## Al2NP in R3m, Pm ordered phase, 50% dissimilar pairs
GGA-PBEsol results
mean atomic volume: 15.0 Å^3/atom

## RuPdGe in P4/nmm
PET-OMat-S (machine-learned potential) results
mean atomic volume: 15.5 Å^3/atom

## CuTaS3 in Pnma, (001)-plane biaxial strain: +1%
GGA-PBEsol results
mean atomic volume: 19.3 Å^3/atom
expt.: unstrained CuTaS3 (Pnma): volume = 19.80 Å³/atom (diffraction)

## InCuO in Cmme
GGA-PBE results
mean atomic volume: 18.6 Å^3/atom

## alpha-KTe
PET-OMat-S (machine-learned potential) results
mean atomic volume: 44.2 Å^3/atom
expt.: volume = 43.66 Å³/atom (diffraction)

## TaMo3N4 in P2/m, under uniaxial strain of +1.5% in the [001] direction
r2SCAN meta-GGA results
mean atomic volume: 10.3 Å^3/atom

## ordered V3Ge0.5Si0.5 in Pm-3
LAK results
mean atomic volume: 13.5 Å^3/atom

## CrSi3P3 in P21
GGA-PBE results
mean atomic volume: 17.3 Å^3/atom

## B3 BeSe
GGA-PBE results
mean atomic volume: 17.3 Å^3/atom

## Rb2VNbO6 in Fm-3m
r2SCAN meta-GGA results
mean atomic volume: 12.3 Å^3/atom

## Ba2ZnN2 in I4/mmm, (100)-plane biaxial strain: -3%
DFT-LDA results
mean atomic volume: 20.5 Å^3/atom
expt.: unstrained Ba2ZnN2 (I4/mmm): volume = 22.51 Å³/atom (diffraction)

## Sn3Zn2O5 in R-3m
GGA-PBE results
mean atomic volume: 13.8 Å^3/atom

## Li4AuInSn2 in R-3m
GGA-PBEsol results
mean atomic volume: 17.5 Å^3/atom

## BaCuO2 in Cmmm
r2SCAN meta-GGA results
mean atomic volume: 15.3 Å^3/atom

## CdZn2Se3 in P3m1, under uniaxial strain of +1.5% in the [11-20] direction
Stillinger-Weber (force field) results
mean atomic volume: 24.5 Å^3/atom

## TaMo3S7Te in Cm
PBE+D3(BJ) results
mean atomic volume: 18.5 Å^3/atom

## ordered GeSe0.5Te0.5 in Cm
GGA-PBEsol results
mean atomic volume: 24.0 Å^3/atom

## ScCu2InO4 in P-3m1
MACE-MPA-0+D3(BJ) (machine-learned potential) results
mean atomic volume: 13.4 Å^3/atom

## LaSi6 in P4/nbm
GGA-PBEsol results
mean atomic volume: 17.6 Å^3/atom

## ordered Si0.5Ge0.5 in Pmm2
DFT-LDA results
mean atomic volume: 20.9 Å^3/atom

## HfO2 in Pca21
DFT-LDA results
mean atomic volume: 10.7 Å^3/atom
expt.: HfO2 (P21/c): volume = 11.53 Å³/atom (diffraction)

## ordered In0.25Ga0.75Se in P3m1
PET-MAD-S 1.6+D3(BJ) (machine-learned potential) results
mean atomic volume: 25.5 Å^3/atom

## CuPt-ordered Ga0.5Al0.5As in R3m
GGA-PBEsol results
mean atomic volume: 22.8 Å^3/atom

## CoGe2 in P-3m1, under 4 GPa
GGA-PBEsol results
mean atomic volume: 13.7 Å^3/atom